DFT results

D022 TaPd3 (space group I4/mmm), +2.4% uniaxial strain along [100]
functional: DFT-PBEsol
mean atomic volume: 15.1 Å³/atom
lab value: unstrained TaPd3 (I4/mmm): volume 15.01 Å³/atom (diffraction)

H₄PbPCl₃ (space group No. 146)
functional: DFT (LDA)
mean atomic volume: 18.9 Å³/atom

Pd2Fe2Co3 (space group R3m)
functional: SevenNet-0 (machine-learned potential)
lowest optical-branch frequency at the BZ center (negative for an imaginary mode): 30.58 cm^-1

V₄HfSiN₂ (space group No. 187)
functional: DFT-r2SCAN
ΔEf: -0.75 eV atom⁻¹

C₃₄H₄₄ (space group No. 2), at 4.5 GPa
functional: HSE06+D3
calculated band-gap energy: 1.84 eV

HfV₆P₄ (space group No. 187)
functional: MACE-MPA-0 (machine-learned potential)
ΔEf: -0.90 eV atom⁻¹

Au7Cu2In2 (space group Immm), +3% biaxial strain in the (001) plane, other dimensions held
functional: vdW-DF2
density of states within about 0.4 eV of the Fermi energy: 0.317 states/eV per atom

Ta2SnO6 (space group C2/c), at 20 GPa
functional: RS-DDH
calculated band-gap energy: 2.35 eV

ordered Hg₀.₅Cd₀.₅S₀.₇₅Te₀.₂₅ (space group No. 8)
functional: SevenNet-l3i5 (machine-learned potential)
lowest optical-branch frequency at the BZ center (negative for an imaginary mode): 22.85 cm^-1

Sr₃WO₆ (tristrontium tungstate) (space group No. 12), +1% biaxial strain in the (010) plane
functional: DFT-HSE06
calculated band-gap energy: 4.42 eV

InSiTe₃ (space group No. 162)
functional: HSE06+D3(BJ)
absorption edge at α = 10 μm⁻¹: 1.847 eV
reflectance at 589 nm: 37.27 %
refractive index at a wavelength of 589 nm: 3.905
589 nm extinction coefficient: 0.917
refractive index at a wavelength of 193 nm: 1.716
193 nm extinction coefficient: 2.601

ScCu₂TaO₆ (space group No. 146)
functional: PET-OMat-S (machine-learned potential)
remark: without LO-TO splitting
highest optical phonon frequency at Γ: 729 cm^-1

BaCuGa₂ (space group No. 63)
functional: DFT-PBEsol
lowest optical-branch frequency at the BZ center (negative for an imaginary mode): 55.15 cm^-1

CuAl (space group No. 221), on the lattice of NiAl
functional: DFT-r2SCAN
density of states within about 0.2 eV of the Fermi energy: 0.254 states/eV per atom
mean Fermi velocity ⟨vF⟩: 8.973 10⁵ m/s
G_VRH: 34.58 GPa
Hill-averaged Young's modulus: 98.12 GPa
elastic stiffness coefficient c12: 199.8 GPa
elastic stiffness coefficient c44: 105.8 GPa
lab value: unstrained CuAl (body-centred orthorhombic): Young's modulus 138 GPa

AlB₆As₇ (space group No. 146)
functional: WC
mean atomic volume: 14.8 Å³/atom

C₂₀H₁₆Br₄FeS₈Se₈ (space group No. 2), -0.8% biaxial strain in the (010) plane
functional: r²SCAN+D3(BJ)
net magnetization: 0.08 μB/atom